formula, space group, system, theory, result, experiment
NiP2, Pnnm, -, linear response in r2SCAN, electron-phonon coupling λ in r2SCAN 0.12, -
MgCd2ZnAs4, #4, "temperature: 600, bands: hse06, carriers: electrons, doping: 19", "AMSET without the carriers' screening of phonons (r2SCAN's bands fitted to HSE06's, with spin-orbit coupling)", Seebeck coefficient with 10¹⁹ electrons per cm³ at 600 K by AMSET -339 μV/K; peak power factor with electrons at 600 K by AMSET 35.1 μW/(cm K²); peak power factor with electrons at 600 K by AMSET along the best axis 41.4 μW/(cm K²); ratio of the best axis's peak power factor with electrons at 600 K by AMSET to the worst axis's at that doping 1.5; peak figure of merit with electrons at 600 K for an assumed lattice 1.09, -
ordered Ge0.75Si0.25O2, #65, -, HSE06, theoretical least direct gap 4.53 eV; theoretical band gap with spin-orbit coupling 4.53 eV; density 5.83 g/cm³; energy above competing phases 60 meV/atom, -
Cs2MgCl4, #227, -, r2SCAN, volume 37.6 Å³/atom, Cs2MgCl4 (Pnma): volume = 34.72 Å³/atom (diffraction)